First-principles data

Formula & Symmetry & Case & expt. & Method & Remark & Result \\
\hline
S$_{2}$Ta & P6$_{3}$/mmc & in the TaSe$_{2}$ lattice & unstrained S2Ta (2H, P63/mmc): highest zone-centre phonon = 400 cm⁻¹ (Raman spectroscopy) & PBE+D3(BJ) & without LO-TO splitting & ω$_{max}$(Γ) 381 cm-1 \\
Al$_{2}$GaIn$_{9}$Se$_{9}$Te$_{3}$ & P31m & +2% equibiaxial strain in (0001) & - & B3LYP & - & calculated E$_{gap}$ 1.2 eV \\